Calculated properties

B3 AlP, substitutional Na impurity at the Al site, Δμ_i = 0 for all elements, relative to the elemental phases | r2SCAN with HSE06 band edges + a polaron self-interaction correction (remark: not checked against measurements) | midgap formation energy 3.41 eV | ground-state defect charge for E_F − E_V = E_g/2 -1 e
isolated system of one neutral lithium atom and one neutral mercury atom, lowest electronic state found, interaction energy divided by the bare nuclear Coulomb repulsion | scalar-relativistic r2SCAN (remark: not checked against measurements) | screening function of the repulsive pair potential at 0.9 Å 0.0154 | screening function of the repulsive pair potential at 1 Å 0.0113 | screening function of the repulsive pair potential at 1.1 Å 0.00829 | screening function of the repulsive pair potential at 1.2 Å 0.00616 | screening function of the repulsive pair potential at 1.3 Å 0.00461 | screening function of the repulsive pair potential at 1.4 Å 0.00347
amorphous In-Ga-Zn oxide (In:Ga:Zn = 5:1:6), O atom (bonded to 1 In and 3 Zn at 1.97 to 2.13 Å), defect-free, quenched sample 4 | LAK on r2SCAN geometries (remark: such values missed their lab check; a learned potential made the glass) | ¹⁷O C_Q 2.92 MHz
CO2 on clean α-Al2O3(0001), associative (non-dissociative) adsorption at 0.73 nm⁻² | rev-vdW-DF2//r2SCAN+rVV10 | electronic adsorption energy ΔE_ads, exothermic negative -1.38 eV
amorphous In-Ga-Zn-O (In:Ga:Zn = 2:2:1), O atom (bonded to 1 In, 2 Ga and 1 Zn; 3.48 Å from the defect) at interstitial H (charge -1; as H on metal; nearest metals In at 1.8 Å, Ga at 1.9 Å, Zn at 3.3 Å, In at 3.4 Å and In at 3.4 Å) | HSE06 on r2SCAN geometries (remark: such values missed their lab check; a learned potential made the glass; usually not the lowest form at this charge; includes a lasting rearrangement of the glass) | ¹⁷O C_Q -3.11 MHz
Ge-doped antipolar orthorhombic Pbca HfO2 with 18.8% of the cation sites occupied by Ge, fully relaxed, single Hf26Ge6O64 SQS | r2SCAN (remark: not checked against measurements; the monoclinic phase is strongly distorted) | ΔE relative to the monoclinic phase 129.0 meV per formula unit
gas-phase reaction Si(CH3)3(NHSi(CH3)3) + Si(O)(OSiH3)3 → Si(CH2)(CH3)2(NHSi(CH3)3) + Si(OH)(OSiH3)3, second reactant: a molecular model of a non-bridging oxygen, which is an Si-O radical; surface modeled: silica | ωB97M-V//ωB97X-D3(BJ) | Eckart tunneling correction factor for the highest transition state at 100 °C 1 | Eckart tunneling correction factor for the highest transition state at 200 °C 1 | Eckart tunneling correction factor for the highest transition state at 300 °C 1 | Eckart tunneling correction factor for the highest transition state at 400 °C 1
(2×2)-O/Ru(0001) (0.25 ML, hcp hollow), Ru atom (bonded to 7 C, and to 3 Ru of the surface) of intact adsorbed tricarbonyl(1,3-cyclohexadiene)ruthenium, adsorbate coverage of 0.99 per nm² | r2SCAN+rVV10 | d_min(Ru–C) 1.95 Å | Ru-C bond length (max) 2.24 Å | shortest bond length Ru-Ru (to the surface) 2.72 Å | longest bond length Ru-Ru (to the surface) 2.74 Å | vertical distance above the highest heavy atom of the adsorbate-free surface 1.3 Å
amorphous In-Zn-O with In:Zn = 1:1, In atom (neighbours O at 2.06, 2.08 and 2.23 Å; nearest metal In at 3.13 Å; 1.88 Å from the defect) with the most spin in its sphere at an O vacancy (charge +1; the missing O was bonded to 3 In; nearest metals In at 1.9 Å, In at 2.1 Å, In at 2.7 Å, Zn at 3.0 Å and Zn at 3.3 Å) | LAK on r2SCAN geometries (remark: not checked against measurements; a learned potential made the glass; the isotropic part lacks core polarization; this form is never the stable one in HSE06) | isotropic hyperfine constant A_iso of ¹¹⁵In 2026 MHz | A_min(¹¹⁵In) (hyperfine principal value of smallest magnitude) 1941 MHz | intermediate-magnitude principal value of the ¹¹⁵In hyperfine tensor 1951 MHz | largest-magnitude eigenvalue of the In-115 hyperfine matrix 2185 MHz
reaction Sc(CH3NC(CH3)NCH2)(Me-amd)* → Sc(Me-amd)* + CH3NC(CH3)NCH2* on Sc/Si-terminated ScSi(010) (axes c < a < b), Me-amd: N,N'-dimethylacetamidinate | rev-vdW-DF2 (remark: this method missed its lab check; the program warned about an electronic state) | activation energy from the adsorbed reactant 2.13 eV
Ir5Sc2SiB2 (P4/mbm) | r2SCAN | lattice constant a 9.188 Å | cell length c 3.108 Å; vs experiment: a = 9.227, c = 3.069 Å (X-ray diffraction)
a-SiO2 surface at a coverage of 4.1 OH/nm², band of the O-H stretch of OH bonded to Si (2 modes per cell) at the reacting site before the step O-H* + SiCl4 → O-SiCl3* + HCl, computational cell 1.5 nm² in area | r2SCAN+rVV10 (remark: such values missed their lab check in r2SCAN+rVV10; one small patch, and a learned potential made the glass) | lowest harmonic normal-mode frequency within the band 3831 cm^-1 | upper end of the band's harmonic frequency range 3861 cm^-1 | harmonic wavenumber for polarization perpendicular to the surface 3859 cm^-1 | harmonic frequency ω as probed by a surface-parallel IR field 3835 cm^-1